DFT results

crystal, space group, case, functional, remark, result, observed
ScSb2Se2S2Br, #12, -, DD-r²SCANH, -, calculated minimum direct band gap 2.125 eV, -
KLiZnO2, P3m1, -, LAK, -, calculated minimum direct band gap 2.483 eV, -
wurtzite zinc(II) selenide, #186, +1% biaxial strain in the (11-20) plane, DD-RSH-CAM, -, calculated minimum direct band gap 2.755 eV, "unstrained ZnSe (P63mc): band gap 2.87 eV (single crystal, 15 K, optical transmission)"
Rb4HCl3, Cmmm, -, PBEsol+D3(BJ), -, calculated minimum direct band gap 3.739 eV, -
Pb2SrBaO6, #44, -, HISS, -, calculated minimum direct band gap 1.333 eV, -
ringwoodite (dimagnesium silicate), -, "+3% biaxial strain in the (110) plane, other dimensions held", CAM-B3LYP, -, calculated minimum direct band gap 9.657 eV, "unstrained Mg2SiO4 (forsterite, Pnma): band gap 8.4 eV (single crystal)"
Li2Ba2SbBi, #187, -, optB88-vdW, -, calculated minimum direct band gap 0.956 eV, -
SnSi6C, #111, -1.2% biaxial strain in the (001) plane, HSEsol, doubtful: the gap is so narrow that the bands may be crossed or inverted, calculated minimum direct band gap 0.403 eV, -
BiCdMgK3O6, #5, -, DFT (r2SCAN), -, calculated minimum direct band gap 1.988 eV, -
PbSi3O8, #10, -, DFT (r2SCAN), -, calculated minimum direct band gap 1.762 eV, -
Ca4Mg2SbAsBi2, Cm, -, GW (G₀W₀@r²SCAN), -, calculated minimum direct band gap 1.681 eV, -
GaZn2CuTe4, #121, -0.8% biaxial strain in the (100) plane, Hartree-Fock, -, calculated minimum direct band gap 7.463 eV, -
MgGeS3, #148, -, DFT (r2SCAN), -, calculated minimum direct band gap 1.442 eV, -
CuAuK2Te2, #12, -, DSH, -, calculated minimum direct band gap 2.969 eV, -
Zn2CsBO3Cl2, #155, -0.5% biaxial strain in the (0001) plane, hybrid DFT (HSE06), -, calculated minimum direct band gap 5.964 eV; strain energy 0.362 meV per atom; average of the two in-plane principal stresses (tension taken as positive) -0.494 GPa, -
Al2Cu2SeS3, #5, -1% uniaxial strain along [010], hybrid DFT (HSE06), -, calculated minimum direct band gap 2.881 eV; strain energy 0.361 meV per atom; longitudinal stress in uniaxial tension (+) or compression (−) -0.595 GPa, -
InSiS3, P-31m, -1% biaxial strain in the (0001) plane, HSE06+D3, -, calculated minimum direct band gap 3.098 eV; strain energy 2.334 meV per atom; average of the two in-plane principal stresses (tension taken as positive) -1.637 GPa, -
Ga2InTeSe2, #156, +1.2% biaxial strain in the (0001) plane, r²SCAN+D3(BJ), -, calculated minimum direct band gap 0.345 eV, -
MgBa2H6, #225, -, DD-RSH-CAM, -, calculated minimum direct band gap 4.120 eV, -
Mg3Te2S, Cc, -0.75% biaxial strain in the (001) plane, DFT (LDA), -, calculated minimum direct band gap 2.319 eV, -
lithium magnesium borate, #2, -, WC, -, calculated minimum direct band gap 4.981 eV, -
ZnCd2Mg2Te5, #160, -, MS-PBEl, -, calculated minimum direct band gap 1.300 eV, -
zinc-blende AlAs, F-43m, +2.4% shear strain between [001] and [110], GLLB-SC, -, calculated minimum direct band gap 3.141 eV, "unstrained AlAs (F-43m): smallest direct gap 3.02 eV (298 K, at zone centre)"
Cs2ZrBr5I, I4mm, -, hybrid DFT (HSE06), -, calculated minimum direct band gap 3.387 eV, -